Calculated properties

Q: What does PET-OMAD-S (machine-learned potential) give for rock-salt TaC in Fm-3m (+0.8% biaxial strain in the (001) plane)?
A: The lowest Γ-point phonon frequency excluding acoustic modes (imaginary reported as negative) is 536.5 cm-1.

Q: What does GGA-PBEsol give for diamond (carbon) (at 12 GPa)?
A: The mean κ_lat (T = 300 K) is 2634 W/m-K and the average lattice thermal conductivity of the isotopically pure crystal at 300 K is 3578 W/m-K.
When C (Fd-3m) at ambient pressure is measured, the thermal conductivity is 2200 W/(m K) (300 K).

Task: estimate the GGA-PBEsol result for ordered Mo0.5W0.5C in P-6m2, No. 187 (at the lattice parameters of TaWC2).
Answer: room-temperature resistivity 12.0 micro-ohm cm

Q: What does r²SCAN give for TaW2 in P-3m1?
A: The formation energy from the elements is -0.08 eV/atom.

Q: What does WC give for AlB2-type YB2 in P6/mmm?
A: The V/N is 11.9 Å³ per atom.
When it is measured, the volume is 11.98 Å³/atom (diffraction).

Task: estimate the GGA-PBEsol result for zinc-blende cadmium(II) selenide.
Answer: V/N 28.0 Å³ per atom
Measurements on CdSe (P63mc) find a volume of 28.05 Å³/atom (diffraction).

Q: What does GGA-PBEsol give for TaAgCuAl in P4mm?
A: The N(E) within ~0.2 eV of EF is 0.296 states/eV per atom, the mean Fermi velocity ⟨vF⟩ is 6.457 10⁵ m/s, the Voigt–Reuss–Hill shear modulus is 70.30 GPa, the Hill-averaged Young's modulus is 183.4 GPa, the second-order elastic constant C11 is 266.9 GPa and the second-order elastic constant C12 is 94.16 GPa.

Q: What does optB88-vdW give for HfZr2N3 in I4/mmm?
A: The N(E) within ~0.2 eV of EF is 0.306 states/eV per atom.